{"formula": "Ag7MnAs4", "sg": "P-42m", "xc": "DFT (PBEsol)", "total magnetic moment per atom [μB/atom]": 0.2}
{"formula": "Pb2HfSnO6", "sg": "P4mm", "xc": "RPBE", "remark": "doubtful: it includes the strain energy of another functional's geometry", "enthalpy of formation [eV per atom]": -1.8}
{"formula": "Al3P2As", "sg": "P3m1, No. 156", "case": "ε = +1% along [0001], all other strain components zero", "xc": "DFT (PBEsol)", "theoretical band-gap energy [eV]": 1.2}
{"formula": "tetragonal lithium indium oxide", "xc": "WC", "theoretical smallest valence-to-conduction band gap at the same k-point [eV]": 2.572}
{"formula": "MgGe3O4", "sg": "Amm2", "xc": "DFT (r2SCAN)", "theoretical band-gap energy [eV]": 1.6}
{"formula": "LaBiAl2O6", "sg": "P-3m1, No. 164", "xc": "MACE-MPA-0+D3(BJ) (machine-learned potential)", "Voigt–Reuss–Hill shear modulus [GPa]": 28.43, "Young's modulus E in the Hill approximation [GPa]": 80.42, "C11 [GPa]": 151.8, "C12 [GPa]": 149.5, "C13 [GPa]": 144.4, "C33 [GPa]": 289.6}
{"formula": "CuCr2S4", "sg": "Fd-3m", "case": "started as Fd-3m", "xc": "DFT (LDA)", "remark": "doubtful: it includes the strain energy of another functional's geometry", "enthalpy of formation [eV per atom]": -0.6}
{"formula": "Ta2NbP3", "sg": "P-62m, No. 189", "xc": "PET-OMat-S (machine-learned potential)", "K0 [GPa]": 157}
{"formula": "In2TeS", "sg": "Pmn21, No. 31", "xc": "DFT (PBE)", "volume [A^3/atom]": 31}
{"formula": "Na3Cu5O4", "sg": "Cm", "xc": "HSEsol", "theoretical smallest valence-to-conduction band gap at the same k-point [eV]": 2.245}
{"formula": "WTiSi2", "sg": "Imm2, No. 44", "case": "under uniaxial strain of +1% in the [001] direction", "xc": "DFT (PBEsol)", "lattice parameter a [Å]": 3.080, "b [Å]": 7.817, "lattice parameter c [Å]": 4.817, "density [g/cc]": 8.245, "average nearest-neighbor distance [Å]": 2.562, "smallest first-neighbour distance of tungsten [Å]": 2.559}
{"formula": "CrTiHfN3", "sg": "P3m1, No. 156", "case": "under uniaxial strain of +2.4% in the [0001] direction", "xc": "r2SCAN+rVV10", "total magnetic moment per atom [μB/atom]": 0.0}
{"formula": "lithium scandium tetrafluoride (LiScF4)", "sg": "R-3m, No. 166", "case": "[0001], [1-100] shear strain component = +1.5%", "xc": "vdW-DF2", "remark": "doubtful", "harmonic average of the effective mass of holes over crystal directions [mₑ]": 2.529}
{"formula": "RuFe2Ni", "sg": "P4/mmm, No. 123", "case": "under uniaxial strain of +1% in the [001] direction", "xc": "DFT (PBEsol)", "total magnetic moment per atom [μB/atom]": 1.3}
{"formula": "MgZnO2", "sg": "P3m1, No. 156", "case": "under an applied pressure of 1.5 GPa", "xc": "vdW-DF-cx", "theoretical smallest valence-to-conduction band gap at the same k-point [eV]": 1.869, "measured": "MgZnO2 (alloy, P63mc): band gap = 4.5 eV (film)"}
{"formula": "crednerite CuMnO2", "xc": "DFT (PBEsol)", "remark": "not the ground state", "total magnetic moment per atom [μB/atom]": 1.0}